Calculations on Pd3CoSi8 [Pm-3m] with PBEsol yield a N(E) within ~0.4 eV of E_F of 0.258 states/eV per atom. With LDA, we obtain for CaIrGaAl [R3m] (remark: doubtful: it includes the strain energy of another functional's geometry) an enthalpy of formation of -0.58 eV atom⁻¹. With PBEsol, we obtain for Ag3SbO4 [P-43n] (uniaxial [110] strain of -1%) an atomic volume of 14.9 Å^3/atom. With r2SCAN, we obtain for NaPt2Se3 [R-3m] (remark: doubtful) a one-third of the trace of the high-frequency dielectric tensor of 10.33 and a static refractive index n(0) averaged over directions of 3.215. Calculations on GaKS2 [I4/mcm] with r2SCAN yield a lowest Γ-point phonon frequency excluding acoustic modes (imaginary reported as negative) of 89.87 cm-1. Calculations on TiGeTe4 [P2_12_12] with MACE-MPA-0 (machine-learned potential) yield a bulk modulus of 39 GPa. Calculations on ZrRb2Cl4Br2 [I4/m] with HSE06 yield a calculated lowest direct bandgap of 4.569 eV. Experimentally, ZrRb2Cl4Br2 (alloy, Fm-3m) has an optical gap of 3.78 eV (optical band gap). Calculations on Al2In3NSb4 [Imm2] with HSE06 yield a N(E) within ~0.2 eV of E_F of 0.048 states/eV per atom. With r2SCAN, we obtain for AlIn2ScN4 [C2/m] an atomic volume of 11.3 Å^3/atom. With PBEsol+DMFT, we obtain for CoRh7 [Fm-3m] (remark: not the ground state) a largest paramagnetic-state d-shell local moment at long times of 1.061 μ_B, a maximum instantaneous local moment of a d shell of 1.752 μ_B and a quasiparticle mass enhancement of 1.558. Calculations on Fr6Te2SeS [P3] with r2SCAN+SOC yield an atomic volume of 50.2 Å^3/atom. With PBEsol+DMFT, we obtain for MnV2S6 [C2/m] a largest paramagnetic-state d-shell local moment at long times of 1.570 μ_B, a maximum instantaneous local moment of a d shell of 2.337 μ_B and a quasiparticle mass enhancement of 2.122. Calculations on ScSbO4 [Cmmm] (-0.8% uniaxial strain along [010]) with RS-DDH yield a calculated lowest direct bandgap of 3.848 eV. Calculations on RhIr [P-6m2] with PBEsol+DMFT yield a largest paramagnetic-state d-shell local moment at long times of 0.138 μ_B, a maximum instantaneous local moment of a d shell of 1.317 μ_B and a quasiparticle mass enhancement of 1.120. Calculations on Cu2MgAu [P4/mmm] with r2SCAN yield an atomic volume of 14.4 Å^3/atom. With r2SCAN, we obtain for AlSiO3 [P-31m] (remark: doubtful) a conduction-band effective mass of 2.42 m_e.